First-principles data

As measured, Cu3PSe4 (Pmn21) has an optical gap of 1.4 eV (at room temperature, by diffuse reflectance, on a powder).
Task: estimate the PBE0 result for Ga substituting for Cu (site 1 of 2) in Cu3PSe4 [Pmn21] (1 in 12).
Answer: theoretical largest gap near E_F 0.734 eV and theoretical occupied-unoccupied gap 0.734 eV